| Formula | Space group | Case | Functional | Remark | Result | lab value |
|---|---|---|---|---|---|---|
| IrMgRhTi | F4̄3m, no. 216 | - | DFT-PBEsol | doubtful | electron-phonon coupling constant λ 0.033; electrons' mean free path at 300 K 65.98 nm | - |
| ordered CdSn₀.₅Ge₀.₅P₂ | I4̄, no. 82 | +3.6% biaxial strain in the (100) plane | DFT-HSE06 | - | lowest optical phonon at the zone centre (negative if imaginary) 65.26 cm⁻¹ | - |
| chalcopyrite CuInSe₂ | - | at 4 GPa | DFT-PBEsol | - | volume 23 Å³ per atom | CuInSe2 (I-42d) at ambient pressure: volume 24.24 Å³/atom (diffraction) |
| ordered Rb₂PdSe₀.₅S₁.₅ | Cm, no. 8 | - | DFT-r2SCAN | - | calculated band gap 1.3 eV | - |
| AlCuIrZr | F4̄3m, no. 216 | - | DFT-PBEsol | - | density of states within about 0.2 eV of the Fermi level 0.703 states/eV per atom; mean Fermi velocity 3.465 10⁵ m/s; shear modulus (Hill average) 34.32 GPa; Young's modulus (Hill average) 96.81 GPa; elastic constant C11 210.8 GPa; elastic constant C12 165.2 GPa | - |
| IrMoNbZr | F4̄3m, no. 216 | - | MACE-MPA-0 (machine-learned potential) | - | longitudinal speed of sound in a polycrystal 5.507 km/s; transverse speed of sound in a polycrystal 2.732 km/s; elastic Debye temperature 353.6 K | - |
| rock-salt PbSe | Fm-3m | - | HSEsol | - | calculated band gap 0.6 eV | band gap 0.27 eV (powder, diffuse reflectance) |
| wurtzite InN | - | +4.5% shear strain between [1-100] and [0001] | GFN1-xTB (tight binding) | - | lowest optical phonon at the zone centre (negative if imaginary) 67.71 cm⁻¹ | - |
| NiPdSrZn | R3m, no. 160 | - | DFT-HSE06 | - | calculated band gap 0.0 eV | - |
| rhombohedral BS | - | - | DFT-HSE06 | - | calculated band gap 3.0 eV | optical gap 3.1 eV (rhombohedral (r-BS), powder, absorption onset at 400 nm, p-type, UV-vis absorption) |
| InB5P4As2 | P3m1 | - | DFT-PBEsol | - | volume 14 Å³ per atom | - |
| AlInO₃ | R3m, no. 160 | - | DFT-r2SCAN | doubtful | hole mass (harmonic mean over directions) 1.509 m_e | - |